Simulation summary

[PBEsol] H₂CdO₂, nanosheet, under an in-plane biaxial strain of -1%: calculated minimum direct band gap = 2.203 eV
[revTPSS] face-centered cubic Pt, biaxially strained by -0.8% in the (001) plane: calculated bandgap energy = 0.0 eV; vs observed: unstrained Pt (Fm-3m): band gap = 0 eV (a metal, no gap)
[LDA] CdSi₂ (space group R-3m): density of states within about 0.2 eV of the Fermi energy = 0.297 states/eV per atom
[PBEsol] NaCl-type AgF: lattice constant a = 4.880 Å, density ρ = 7.249 g/cm³, mean NN distance = 2.440 Å; vs observed: a = 4.92 Å (rocksalt, 298 K), density = 7.076 g/cm³ (rock salt (B1))